HSE06+D3 gives ordered Sn$_{0.5}$Si$_{0.5}$AsS in P1 a calculated band-gap energy of 1.73 eV.
HISS gives a (100)-oriented ordered Cs$_{0.6}$Rb$_{0.4}$I surface in C2/m (7.6 Å thick layer) a calculated band-gap energy of 3.91 eV.
In experiments on bulk SnSe (orthorhombic distorted rock salt), the band gap is 0.9 eV (300 K, indirect). HSE06 gives a (110)-oriented tin selenide surface in I4/mmm (6.0 Å thick layer) a calculated band-gap energy of 0.70 eV.
Experiment gives bulk Te (P3121) a band gap of 0.33 eV. HSE06 predicts that the (001) surface of Te in Pm-3m (16.2 Å film) has a calculated band-gap energy of 0.00 eV.
HSE06 predicts that a (11-20)-oriented CaHSBr surface in P6$_3$mc (4.3 Å thick layer) has a calculated band-gap energy of 5.42 eV.
HSE06 predicts that a (100)-oriented Hg$_3$STe$_2$ surface in Cmc2$_1$ (6.7 Å thick layer) has a calculated band-gap energy of 1.87 eV.
In experiments on bulk CoAsS (cobaltite, Pca21), the band gap is 0.5 eV. HSEsol predicts that a (010)-oriented surface of cobaltite (cobalt sulfarsenide) (5.5 Å thick layer) has a calculated band-gap energy of 1.22 eV.
HSE06 gives lead iron tantalate in I4/m (remark: not the ground state) a calculated band-gap energy of 2.60 eV.